Calculated properties

formula  space group  system  observed  theory  remark  magnetic moment [μB/atom]
Dy2CuAu  Fm-3m, No. 225  -  -  MS1  -  2.4
Cr6AlGa2C3  C2/m, No. 12  -  -  PBEsol  -  0.3
Fe3Cu  P63/mmc, No. 194  -  -  LDA  -  1.6
CuNiO2  C2/m  -1% biaxial strain in the (001) plane  -  PBEsol  -  0.2
brannerite-type MnV2O6  C2/m, No. 12  -  -  r2SCAN  -  0.6
PdNi2Ga  P4/mmm, No. 123  -  -  BLYP  -  0.2
CaRuO4  I41/a, No. 88  -1% biaxial strain in the (001) plane  -  HSE06  -  0.0
VCo  Pm-3m  -  -  WC+SOC  -  0.9
BaNi4O8  R-3m, No. 166  -  -  HSE06  -  0.2
Fe2NiPd  Cmmm, No. 65  -  -  MS0  -  1.7
MnInSn  I4mm, No. 107  -  -  PBEsol  -  1.2
Ti2CuPdAl2  C2/m, No. 12  on the lattice of Zr2CuPdAl2  -  HISS  -  0.6
Fe6GaGe  P4/mmm, No. 123  -  -  AM05  -  1.7
Heusler TiCo2Ge  -  -  saturation moment per atom = 0.485 μB (L2_1 Heusler, 5 K, SQUID magnetometry)  PBEsol  -  0.5
TiCo4Ge3  I4/mmm, No. 139  -  -  optB88-vdW  -  0.3
VWO5  Amm2, No. 38  -  -  optB88-vdW  -  0.1
Mn2AlB2 MAB phase  -  -1% uniaxial strain along [100]  -  HSE06  -  0.2
K2MoF5  P4/mmm, No. 123  -  -  DSH  not the ground state  0.4
Au2MnGeSe4  I-42m, No. 121  -  -  r2SCAN  -  0.6
rutile VO2  -  at 4.5 GPa  -  BLYP+SOC  -  0.3
FeIr3  P4/mmm  +2.4% biaxial strain in the (110) plane  -  r2SCAN  -  0.0
KCoO2  P4/nmm, No. 129  -1% biaxial strain in the (001) plane  -  HSE06  not the ground state  1.0
FeNi4  I4/m, No. 87  -  Fe0.2Ni0.8 (alloy, Fm-3m): saturation moment per atom = 1.04 μB  optB88-vdW  -  1.0
rhombohedral LaFeO3  R-3c, No. 167  -  LaFeO3 (orthorhombic perovskite, Pnma): saturation moment per atom = 0.0088 μB (single crystal, in a saturating field, weak ferromagnetic moment of canted antiferromagnet)  PBEsol+SOC  -  0.7
AgCuAsO4  I-4, No. 82  +1.5% shear strain between [100] and [001]  -  r²SCAN+D3(BJ)  -  0.1
HfVI6  P-31m, No. 162  -  -  revPBE0  not the ground state  0.4
TiPdNiGa  F-43m  on the lattice of TiPdNiAl  -  M06-SX  -  0.0
antiperovskite Co3ZnC  -  -  -  PBEsol  -  0.2
Ba2MnTeO6  Fm-3m, No. 225  -  -  r2SCAN  not the ground state  0.5
FeCoPt2Ni4  C222, No. 21  -  -  HISS  -  1.2
Y3Co2Pd  P4/mmm  -  -  r2SCAN  -  0.2
FeMn4  I4/m, No. 87  at 8 GPa  -  LDA  -  0.0